According to PBE, ScLuTa$_2$O$_8$ (space group No. 3) (+3% uniaxial strain parallel to [001]) has an a of 4.875 Å, a unit-cell edge length b of 5.762 Å, a c-axis length of 5.372 Å, a mass per unit volume of 7.819 g cm⁻³, an average nearest-neighbor distance ⟨d$_{NN}$⟩ of 1.988 Å and a shortest bond length from O to its first coordination sphere of 1.908 Å.
According to r2SCAN, HfZr$_2$GeO$_8$ (space group No. 38) (under 4.5 GPa) has an a of 3.560 Å, a unit-cell edge length b of 6.850 Å, a c-axis length of 10.53 Å, a mass per unit volume of 7.261 g cm⁻³, an average nearest-neighbor distance ⟨d$_{NN}$⟩ of 1.954 Å and a shortest bond length from Zr to its first coordination sphere of 1.920 Å.
According to LDA, Cs2TlNiF6 (space group Fm-3m) (at 5 GPa) has an a of 8.508 Å, a mass per unit volume of 6.933 g cm⁻³, an average nearest-neighbor distance ⟨d$_{NN}$⟩ of 2.157 Å, a shortest bond length from Ni to its first coordination sphere of 1.881 Å, a longest Ni bond length in the first coordination shell of 1.881 Å and a relative change in volume ΔV/V$_0$ of -6.684 %.
According to PBE, cubic indium oxide has an a of 10.30 Å, a mass per unit volume of 6.754 g cm⁻³ and an average nearest-neighbor distance ⟨d$_{NN}$⟩ of 2.170 Å. Measurements on In2O3 (Ia-3) find a = 10.1 Å (cubic, 300 K) and a density of 7.18 g/cm³ (bcc).
According to PBE, Fe$_2$Co$_2$Ni (space group No. 12) (under 5 GPa) has an a of 8.217 Å, a unit-cell edge length b of 2.474 Å, a c-axis length of 6.105 Å, a mass per unit volume of 8.711 g cm⁻³, an average nearest-neighbor distance ⟨d$_{NN}$⟩ of 2.450 Å and a shortest bond length from Ni to its first coordination sphere of 2.464 Å.
According to PBEsol, Ti$_4$N$_4$SO (space group No. 8) has an a of 5.882 Å, a unit-cell edge length b of 10.57 Å, a c-axis length of 5.341 Å, a mass per unit volume of 2.955 g cm⁻³, an average nearest-neighbor distance ⟨d$_{NN}$⟩ of 1.907 Å and a β (conventional cell) of 91.21 deg.
According to PBEsol, CuAsTe$_2$ (space group No. 115) has an a of 4.659 Å, a c-axis length of 5.102 Å, a mass per unit volume of 5.903 g cm⁻³ and an average nearest-neighbor distance ⟨d$_{NN}$⟩ of 2.620 Å.
According to PBEsol, ordered GaP$_{0.25}$As$_{0.5}$Sb$_{0.25}$ (space group No. 6) (-1.5% equibiaxial strain in (100)) has an a of 7.045 Å, a unit-cell edge length b of 3.982 Å, a c-axis length of 6.911 Å, a mass per unit volume of 5.269 g cm⁻³, an average nearest-neighbor distance ⟨d$_{NN}$⟩ of 2.416 Å and a shortest bond length from P to its first coordination sphere of 2.344 Å.
At the PBE level, Nd2O2Se (space group P-3m1) shows an a of 3.993 Å, a c-axis length of 6.999 Å, a mass per unit volume of 6.864 g cm⁻³, an average nearest-neighbor distance ⟨d$_{NN}$⟩ of 2.478 Å, a shortest bond length from O to its first coordination sphere of 2.329 Å and a longest O bond length in the first coordination shell of 2.382 Å. Measurements on Nd2O2Se (P-3m1) find a = 3.975, c = 6.985 Å (diffraction).
According to PBE+D3(BJ), MoSSe (space group No. 186) (+1.5% equibiaxial strain in (0001)) has an a of 3.260 Å, a c-axis length of 12.30 Å, a mass per unit volume of 6.072 g cm⁻³, an average nearest-neighbor distance ⟨d$_{NN}$⟩ of 2.454 Å, a shortest bond length from Mo to its first coordination sphere of 2.415 Å and a longest Mo bond length in the first coordination shell of 2.534 Å.
At the PBE level, TiTaSi2 (space group Immm) (+1% biaxial strain in the (010) plane) shows an a of 3.607 Å, a unit-cell edge length b of 4.514 Å, a c-axis length of 7.595 Å, a mass per unit volume of 7.654 g cm⁻³, an average nearest-neighbor distance ⟨d$_{NN}$⟩ of 2.607 Å and a shortest bond length from Si to its first coordination sphere of 2.594 Å.
At the PBEsol level, MgZrRuIn (space group No. 99) (-1.5% uniaxial strain parallel to [110]) shows an a of 3.248 Å, a c-axis length of 7.090 Å, a mass per unit volume of 7.359 g cm⁻³, an average nearest-neighbor distance ⟨d$_{NN}$⟩ of 2.786 Å, a shortest bond length from Ru to its first coordination sphere of 2.685 Å and a longest Ru bond length in the first coordination shell of 2.797 Å.